r²SCAN gives the barium europium oxide BaEuO₂ (P4/mmm) a theoretical E_gap of 0.00 eV. r²SCAN gives a neutral Ga vacancy (site 6 of 6) in Ga2PAs (Pm) (24-atom cell, from the pure elements) (remark: doubtful) a formation enthalpy of 4.23 eV. r²SCAN gives LaNi2Ge2 (I4/mmm) an E_form of -0.70 eV/atom. r²SCAN gives the (111) surface of Mg3P2 (Pn-3m) (13.8 Å film) an EA of 2.61 eV. GGA-PBE gives intermetallic Fe₂Pd₃Pt₃ (Fmm2) a mean nearest-neighbour (NN) distance of platinum for a coordination number of 12 of 2.752 Å. PET-OMat-S (machine-learned potential) predicts that Pb1 S1 Se1 Sn1 (R3m) (remark: without LO-TO splitting) has a highest-frequency Γ mode without LO–TO splitting of 179 1/cm. LDA predicts that intermetallic Ni₃Sn(100) (Pmmn) (4.2 Å film) has a N(E) within ~0.2 eV of EF of 1.480 states/eV per atom. MACE-MPA-0 (machine-learned potential) gives the magnesium cadmium zinc oxide MgCdZn₄O₆ (P3) a bulk elastic modulus of 115 GPa. GFN1-xTB (tight binding) gives the indium nitride InN a V/N of 17.4 Å3/atom. When it is measured, the volume is 15.39 Å³/atom (diffraction). GGA-PBE gives 3C-SiC (F-43m) a theoretical E_gap of 1.37 eV. As measured, SiC (F-43m) has a band gap of 2.4 eV (cubic 3C zincblende). RPBE gives the yttrium tantalum oxide YTaO₄ (P2₁) a theoretical largest spacing between adjacent energy levels near the Fermi level of 3.187 eV and a theoretical energy gap between occupied and unoccupied states of 3.187 eV. Measurements on YTaO4 (phase not stated) find an optical gap of 5.0 eV (luminescence excitation spectrum). SevenNet-0+D3(BJ) (machine-learned potential) predicts that Sc2AlGaO6 (R3) has a V/N of 10.3 Å3/atom. GGA-PBEsol gives a 2D sheet of Hf2 S4 Se1 Te3 Zr2 a mean NN distance of 2.628 Å, a distance between the outermost atomic planes of 3.853 Å, an a of 7.303 Å, a b-axis lattice constant of 12.93 Å, a mean nearest-neighbour (NN) distance of selenium for a coordination number of 3 of 2.652 Å and a mean nearest-neighbour (NN) distance of tellurium for a coordination number of 3 of 2.882 Å. PET-MAD-S 1.6 (machine-learned potential) gives intermetallic BaSrBi (Imm2) a bulk elastic modulus of 24 GPa. TPSS gives zinc-blende ZnO(110) (8.0 Å film) (remark: doubtful: it includes the strain energy of another functional's geometry) a surface energy per unit area of 0.94 J m⁻². r²SCAN gives the (110) surface of B2 CoTi (Pm-3m) (12.7 Å film) (remark: doubtful) a N(E) within ~0.2 eV of EF of 0.573 states/eV per atom, a degree of spin polarisation around EF of 31.07 % and a max. atomic spin moment ms of 1.403 μ_B. GFN1-xTB (tight binding) gives Mo1 S2 Se2 Ti1 (P3m1) (remark: doubtful: it relaxed to a cell whose proportions differ from the given one's by over 8%) a N(E) within ~0.4 eV of EF of 0.522 states/eV per atom. GGA-PBEsol predicts that As3 B4 Sb1 (P4̄3m) has a calculated density of 5.516 g/cm^3, a mean NN distance of 2.108 Å, an a of 4.896 Å, a mean nearest-neighbour (NN) distance of antimony for a coordination number of 4 of 2.201 Å and a mean nearest-neighbour (NN) distance of arsenic for a coordination number of 4 of 2.094 Å. GGA-PBE gives Y2ScInAl8N12 (Cm) an average electron effective mass of 0.40 m_e. MACE-MPA-0 (machine-learned potential) gives the (010) surface of Au2S3 (Fdd2) (3.5 Å film) a surface energy per unit area of 0.12 J m⁻². GGA-PBE gives a (101̄0) slab of lithium chloride LiCl (about 14 Å thick, with F for the outermost Cl) an EA of 1.30 eV. PBEsol+SOC gives rhombohedral Bi(0001) (R3̄m) (7.8 Å film) (remark: doubtful: it includes the strain energy of another functional's geometry) a surface energy per unit area of 0.25 J m⁻². In experiments on Bi (phase not stated), the mean surface energy is 0.55 J/m² (523 K, approximate value). GGA-PBEsol predicts that Ge1 Pd1 Pt1 Si1(010) (Pmc2₁) (12.2 Å film) has a mean NN distance of 2.438 Å, a slab thickness between the outermost nuclei of 10.88 Å and a smallest interatomic separation of 2.362 Å. PBEsol+D3(BJ) gives a (110)-oriented surface of copper zinc oxide CuZnO₂ (Pmma) (7.9 Å film) (remark: doubtful: the gap is so narrow that the bands may be crossed or inverted) a theoretical minimum direct band gap of 0.153 eV.